First-principles data

With DFT-PBEsol, we obtain for YbFe$_{2}$Ge$_{2}$ (space group I4/mmm, no. 139) (spins alternating (110) planes) a mean atomic volume of 15.5 Å³ per atom.
Calculations on CoNiPt$_{2}$ (space group P$\bar{6}$m2, no. 187) with PBEsol+DMFT yield a maximum long-time d-shell magnetic moment in the paramagnetic phase of 1.497 Bohr magnetons, a max. d-shell μ$_{inst}$ of 1.870 Bohr magnetons and a m*/m$_{band}$ of 2.949.
Calculations on GaAlAs2 (space group P3m1) with TASK yield a theoretical energy band gap of 1.80 eV.
Calculations on MnAgIn$_{2}$Te$_{4}$ (space group I$\bar{4}$2m, no. 121) (-1.5% biaxial strain in the (001) plane) with DFT (LDA) yield a net spin moment of 0.52 μB/atom.
With DFT-r2SCAN, we obtain for Nb5V2 (space group I4/mmm) (-3.6% biaxial strain in the (001) plane) a strain energy of 38.12 meV atom⁻¹ and an average in-plane stress (σ$_{xx}$ + σ$_{yy}$)/2 (tensile > 0) of -10.02 GPa.
Calculations on Ir4B (space group R-3m) with SCAN+rVV10 (remark: doubtful: it includes the strain energy of another functional's geometry) yield a formation energy of 0.08 eV/atom.
Experimentally, LaP (Fm-3m) has a volume of 27.18 Å³/atom (diffraction). Calculations on rock-salt LaP (space group Fm-3m) with DFT-HSE06 yield a mean atomic volume of 27.6 Å³ per atom.
With DFT-r2SCAN, we obtain for LuPd$_{5}$Al$_{4}$ (space group P4/mmm, no. 123) a K$_{0}$ of 152 GPa.
Calculations on Ta$_{2}$Co$_{2}$Al (space group P4/mbm, no. 127) with DFT (LDA) yield a DOS within ~0.2 eV of E$_{F}$ of 0.595 states/eV per atom.
With vdW-DF3-opt2, we obtain for SbS (space group P$\bar{3}$m1, no. 164) (-1% biaxial strain in the (0001) plane) a mean atomic volume of 25.2 Å³ per atom.
With AM05, we obtain for WTa$_{2}$Al$_{8}$ (space group C2/m, no. 12) (-3% uniaxial strain along [001], other dimensions held) a theoretical energy band gap of 0.00 eV.
Calculations on NaMnSb2 (space group P4/nmm) with PET-OMat-S (machine-learned potential) yield a softest optical mode frequency at q = 0 (negative if unstable) of -93.93 cm-1.
With DFT-PBEsol, we obtain for Co$_{4}$Pd$_{3}$Ni$_{3}$ (space group P3m1, no. 156) (-2% uniaxial strain along [11-20]) a length of lattice vector a of 2.582 Å, a c lattice constant of 20.67 Å, a mass density of 10.31 g/cm³, a mean nearest-neighbour distance of 2.452 Å, a d$_{min}$(Co–first shell) of 2.401 Å and a longest Co–X distance (X = first-shell neighbor) of 2.615 Å.
With DFT (LDA), we obtain for monoclinic benzene (C6H6) (space group P21/c) (at 0.5 GPa) (remark: doubtful) a hole effective mass m$_{h}$* harmonically averaged over directions of 2.051 mₑ.
With SevenNet-0 (machine-learned potential), we obtain for BaAu3Ni2 (space group P6/mmm) a mean atomic volume of 19.5 Å³ per atom.
With r2SCAN+D3(BJ), we obtain for NaOsOBr4 (space group C2/m) a formation energy of -1.00 eV/atom.
Calculations on Ni3In2Bi (space group P6/mmm) (+2.25% biaxial strain in the (0001) plane, other dimensions held) with MACE-MPA-0 (machine-learned potential) yield a strain energy of 11.16 meV atom⁻¹ and an average in-plane stress (σ$_{xx}$ + σ$_{yy}$)/2 (tensile > 0) of 4.110 GPa.
In the lab, unstrained AgGaS2 (phase not stated) shows a band gap of 2.7 eV (direct). Calculations on silver thiogallate (space group R$\bar{3}$m, no. 166) (+0.75% shear strain between [11-20] and [1-100]) with GW (G₀W₀@r2SCAN) yield a theoretical energy band gap of 1.82 eV.
Calculations on indium(I) oxide (space group Imma, no. 74) with LAK (remark: doubtful: it includes the strain energy of another functional's geometry) yield a formation energy of -0.66 eV/atom.
With GW (G₀W₀@HSE06), we obtain for AlB5N4P2 (space group P-6m2) a theoretical energy band gap of 1.82 eV.
With DFT (LDA), we obtain for SnSTe (space group R$\bar{3}$m, no. 166) a DOS within ~0.2 eV of E$_{F}$ of 0.404 states/eV per atom and a ΔE relative to P2/m of 29.71 meV atom⁻¹.
With PET-OMat-S (machine-learned potential), we obtain for Ti$_{3}$In$_{5}$ (space group Pmmm, no. 47) a softest optical mode frequency at q = 0 (negative if unstable) of 72.36 cm-1.
Calculations on Zr$_{2}$WSi$_{2}$ (space group P4/mbm, no. 127) with vdW-DF3-opt1 yield a DOS within ~0.2 eV of E$_{F}$ of 0.332 states/eV per atom.
With evGW0@r2SCAN, we obtain for MgSO (space group Imm2, no. 44) a theoretical smallest valence-to-conduction band gap at the same k-point of 4.172 eV.